When zinc-blende CdTe (F-43m) (-0.8% uniaxial strain along [110]) is calculated with DFT (LDA) (remark: without LO-TO splitting), the top optical phonon is 152 cm-1. As measured, unstrained CdTe (F-43m) has a highest zone-centre phonon of 141 cm⁻¹ (Raman scattering).
We ran PET-OMAD-S (machine-learned potential) on TiSe (P63/mmc) (+1% uniaxial strain along [0001], other dimensions held) (remark: without LO-TO splitting) and found that its top optical phonon is 276 cm-1.
When Ca4Cl3FAt4 (I-42m) is calculated with r²SCAN+D3(BJ) (remark: without LO-TO splitting), the top optical phonon is 293 cm-1.
When AlScYZn (F-43m) is calculated with HISS (remark: without LO-TO splitting), the top optical phonon is 276 cm-1.
We ran r²SCAN+D3(BJ) on TiSn2S2Se4 (P-3m1) (remark: without LO-TO splitting) and found that its top optical phonon is 311 cm-1.
We ran DFT-PBEsol on ordered Ge0.8Sn0.2Te (Immm) (remark: without LO-TO splitting) and found that its top optical phonon is 149 cm-1.
We ran DFT-HSE06 on NbVZrN3 (P3m1) (cell parameters taken from ZrTiNbN3) (remark: without LO-TO splitting) and found that its top optical phonon is 534 cm-1.
We ran PET-OMAD-S (machine-learned potential) on Ba2SiS4 (Ama2) (remark: without LO-TO splitting) and found that its top optical phonon is 505 cm-1.
When Au5Mn (Cmmm) is calculated with DFT-HSE06 (remark: without LO-TO splitting), the top optical phonon is 165 cm-1.
We ran MACE-MPA-0 (machine-learned potential) on InScLu2O (P4/mmm) (cell parameters taken from Y2ScInO) (remark: without LO-TO splitting) and found that its top optical phonon is 309 cm-1.
When AlGa2P2Sb (P3m1) (P = 6 GPa) is calculated with DFT-PBEsol (remark: without LO-TO splitting), the top optical phonon is 450 cm-1.
When In2Zn3O6 (R3m) (biaxial ε∥ = -1.5%, (0001) plane) is calculated with PET-OMAD-S (machine-learned potential) (remark: without LO-TO splitting), the top optical phonon is 758 cm-1.
We ran r²SCAN+D3(BJ) on gamma-N (P = 1 GPa) (remark: without LO-TO splitting) and found that its top optical phonon is 2417 cm-1. Measurements on N2 (Pa-3) at ambient pressure find a highest zone-centre phonon of 2328 cm⁻¹ (Raman).
When PtPdCu8 (P4/m) is calculated with DFT-r2SCAN (remark: without LO-TO splitting), the top optical phonon is 237 cm-1.
We ran DFT-r2SCAN on ordered Mg0.25Cd0.25Zn0.5O (P-42m) (remark: without LO-TO splitting) and found that its top optical phonon is 530 cm-1.
We ran DFT-PBEsol on Sn2HfGeO8 (P2/m) (remark: without LO-TO splitting) and found that its top optical phonon is 773 cm-1.
We ran DFT-r2SCAN on MgHgZnTe3 (Pmm2) (remark: without LO-TO splitting) and found that its top optical phonon is 291 cm-1.
We ran DFT-PBEsol on CuGePS (R3m) (remark: without LO-TO splitting) and found that its top optical phonon is 397 cm-1.
When Al2ZnW (I4/mmm) is calculated with DFT-PBEsol (remark: without LO-TO splitting), the top optical phonon is 395 cm-1.
When SrNiAgZn (R3m) is calculated with MACE-MPA-0 (machine-learned potential) (remark: without LO-TO splitting), the top optical phonon is 181 cm-1.
When Ag3AuSe2 (R32) (+2% uniaxial strain along [11-20]) is calculated with DFT-r2SCAN (remark: without LO-TO splitting), the top optical phonon is 203 cm-1.
We ran DFT-PBEsol on ZrMgO3 (R-3c) (remark: without LO-TO splitting) and found that its top optical phonon is 744 cm-1.
When Zr2AuZn (Cmmm) is calculated with DFT-PBEsol (remark: without LO-TO splitting), the top optical phonon is 226 cm-1.
We ran DFT-r2SCAN on OsY (P63/mmc) (remark: without LO-TO splitting) and found that its top optical phonon is 267 cm-1.